First-principles data

We ran r²SCAN on C1 Hf3 N2 (C2/m, #12) and found that its average volume per atom is 11.8 Å^3/atom.
We ran PBEsol on Ge3 N8 Sn3 (Pm, #6) and found that its average volume per atom is 14.2 Å^3/atom.
When Ge1 Sb2 Se1 Te3 (Imm2, #44) is calculated with PBEsol, the average volume per atom is 29.8 Å^3/atom.
We ran PBE on Fe1 Ni2 O6 Te1 (R3, #146) (remark: not the ground state) and found that its average volume per atom is 11.0 Å^3/atom.
When rock salt zinc(II) oxide (+2% biaxial strain in the (111) plane) is calculated with SevenNet-l3i5 (machine-learned potential), the average volume per atom is 10.4 Å^3/atom. Experiment gives unstrained ZnO (P63mc) a volume of 11.90 Å³/atom (293 K, diffraction).
When Ba3Al2Si2 (Immm) (+3% biaxial strain in the (100) plane) is calculated with PBEsol, the average volume per atom is 32.0 Å^3/atom. Experimentally, unstrained Ba3Al2Si2 (Immm) has a volume of 29.86 Å³/atom (diffraction).
We ran PET-OMat-S (machine-learned potential) on Ge1 Ni1 Pt1 (Pm, #6) and found that its average volume per atom is 14.4 Å^3/atom.
We ran rigid-ion Morse (force field) on calcium orthostannate (Ca2SnO4) (Pbam, #55) and found that its average volume per atom is 13.2 Å^3/atom. In the lab, it shows a volume of 13.02 Å³/atom (diffraction).
When CaMgF4 (Cmcm) is calculated with PET-MAD-S 1.6+D3(BJ) (machine-learned potential), the average volume per atom is 12.7 Å^3/atom.
When S2 Sn1 Zn1 (R3m, #160) is calculated with LDA, the average volume per atom is 22.9 Å^3/atom.
We ran PBEsol on PZT 50/50 (Pb2ZrTiO6) (Amm2, #38) (at 5 GPa) and found that its average volume per atom is 13.0 Å^3/atom.
We ran PBE on Ba1 Nb2 O6 Sr1 (P4/mmm, #123) and found that its average volume per atom is 13.7 Å^3/atom.
When Cr2 K1 O6 Y1 (P4/mmm, #123) is calculated with PBE, the average volume per atom is 11.0 Å^3/atom.
When Li1 Na1 S1 (P6_3/mmc, #194) is calculated with PBE, the average volume per atom is 18.0 Å^3/atom.
When F7 Mn1 Rb1 Ti1 (Cmcm, #63) is calculated with PBE+U, the average volume per atom is 14.6 Å^3/atom.
We ran r²SCAN on Sr2PbSnO6 (P4/mmm) and found that its average volume per atom is 14.4 Å^3/atom.
We ran PBE on delafossite silver cobalt oxide (R-3m, #166) and found that its average volume per atom is 11.0 Å^3/atom.
We ran PET-MAD-S 1.6 (machine-learned potential) on Al2 Lu1 O6 Sc1 (P2_1/c, #14) (at 6 GPa) and found that its average volume per atom is 10.6 Å^3/atom.
When Ba3 O9 Ti2 Zr1 (P4mm, #99) (-1.2% uniaxial strain along [100]) is calculated with rigid-ion Morse (force field), the average volume per atom is 13.5 Å^3/atom.
When As1 Bi1 In2 (P-4m2, #115) is calculated with PBEsol, the average volume per atom is 25.7 Å^3/atom.
When F1 H4 P1 (P6_3mc, #186) is calculated with PBEsol, the average volume per atom is 22.1 Å^3/atom.
When Cd1 Hg1 S1 Se1 (P3m1, #156) (-1% biaxial strain in the (0001) plane) is calculated with optB88-vdW, the average volume per atom is 28.4 Å^3/atom.
When C1 Ge2 Si2 Sn1 (I-4m2, #119) is calculated with PBEsol, the average volume per atom is 18.8 Å^3/atom.
We ran r²SCAN on Al1 In1 O3 (Pm-3m, #221) (at 6 GPa) and found that its average volume per atom is 9.6 Å^3/atom.
We ran SevenNet-l3i5 (machine-learned potential) on C1 Ge3 (P2/m, #10) (+1.2% biaxial strain in the (001) plane) and found that its average volume per atom is 18.4 Å^3/atom.
We ran r²SCAN on Pb4GeSn3 (P2) and found that its average volume per atom is 36.8 Å^3/atom.
When Mo2 S3 Se1 (P3m1, #156) (+2.4% uniaxial strain along [1-100]) is calculated with GFN1-xTB (tight binding) (remark: doubtful: it relaxed to a cell whose proportions differ from the given one's by over 8%), the average volume per atom is 18.7 Å^3/atom.
When AlB2-type hafnium diboride (P6/mmm, #191) (-3% uniaxial strain along [0001]) is calculated with PBEsol, the average volume per atom is 9.6 Å^3/atom. As measured, unstrained HfB2 (P6/mmm) has a volume of 9.90 Å³/atom (diffraction).
When Mo1 Nb2 S8 W1 (Pmm2, #25) (+2% biaxial strain in the (010) plane) is calculated with r²SCAN+rVV10, the average volume per atom is 19.1 Å^3/atom.
We ran MACE-MPA-0+D3(BJ) (machine-learned potential) on Al4PAsSb2 (Cm) and found that its average volume per atom is 24.7 Å^3/atom.
When Ba2TiSnO6 (P4/mmm) (+1.5% biaxial strain in the (001) plane) is calculated with PBE, the average volume per atom is 14.2 Å^3/atom.
When Al1 Ga2 Lu1 O6 (Cm, #8) (+3% biaxial strain in the (001) plane) is calculated with PBE, the average volume per atom is 12.2 Å^3/atom.